Computed values

We ran r2SCAN+rVV10 on spinel CdCr2Se4 in Fd-3m and found that its mean atomic volume is 22.2 Å3/atom. As measured, it has a volume of 22.07 Å³/atom (diffraction).
We ran optB88-vdW on 3R-copper indium oxide and found that its mean atomic volume is 14.1 Å3/atom. When it is measured, the volume is 13.60 Å³/atom (diffraction).